DFT results

1. tetragonal MgF₂ (space group I4/m, #87): r2SCAN volume 13.4 Å³ per atom [experimental value: MgF2 (P42/mnm): volume 10.73 Å³/atom (diffraction)]